DFT results

VPt3Se8 [P-3m1], ε_[1-100] = +2%, uniaxial / LAK / DOS within ~0.4 eV of E_F 0.351 states/eV per atom / electron spin polarization in an energy window around E_F 43.78 % / maximum spin magnetic moment on a single atom 1.874 Bohr magnetons
Ti2Nb2VN5 [I4mm], -2% biaxial strain in the (100) plane / SCAN / calculated bandgap energy 0.00 eV
Ni2AsSb [P-6m2], +3% strain along [11-20], no Poisson relaxation / DFT-r2SCAN / DOS within ~0.2 eV of E_F 0.513 states/eV per atom / Fermi velocity averaged over the Fermi surface 5.909 10⁵ m/s / strain energy 8.824 meV per atom / stress along the uniaxial loading direction (positive for tension) 5.679 GPa
MgTe3 [P-421m], -2% (001) biaxial strain / DFT-PBEsol / strain component in the direction normal to (001) 2.108 %
w-BN [P63mc], +1.2% biaxial strain in the (0001) plane / revPBE+D3 / V/N 6.1 Å³/atom [experimental value: unstrained BN (F-43m): volume 5.91 Å³/atom (diffraction)]
SrPbTi2O6 [P4/mmm], -1% (001) biaxial strain / DFT-r2SCAN / strain component in the direction normal to (001) 0.738 %
Al2Cu [P-3m1], ε_[1-100] = +1.5%, uniaxial / revPBE (remark: without LO-TO splitting) / highest-frequency Γ mode without LO–TO splitting 341 cm^-1
Ta3Ti2C5 [C2/m], ε_[010] = -0.75%, uniaxial / DFT-PBEsol / DOS within ~0.2 eV of E_F 0.299 states/eV per atom / strain energy 1.470 meV per atom / stress along the uniaxial loading direction (positive for tension) -5.333 GPa